Be2BrCl3 (space group Cm) was studied in PET-OMAD-S+D3(BJ) (machine-learned potential), where its mean atomic volume equals 21.8 Å3/atom. Within EAM (force field), Au (space group R3̄m) is found to have a mean atomic volume of 17.3 Å3/atom. Experimentally, Au (Fm-3m) has a volume of 16.96 Å³/atom (diffraction). ordered Cd₀.₂₅Zn₀.₇₅S (space group P3m1) was studied in DFT-LDA, where its calculated largest spacing between adjacent energy levels near the Fermi level equals 1.639 eV and its calculated gap between the highest occupied and lowest unoccupied levels equals 1.639 eV. In experiments on Cd0.25Zn0.75S (alloy, P63mc), the band gap is 3.2 eV (film, optical absorption). Within DFT-LDA, a freestanding sheet of SnCuO₂ (space group P4mm) (1 layer thick) (remark: doubtful: it includes the strain energy of another functional's geometry) is found to have an E_f of -1.03 eV/atom.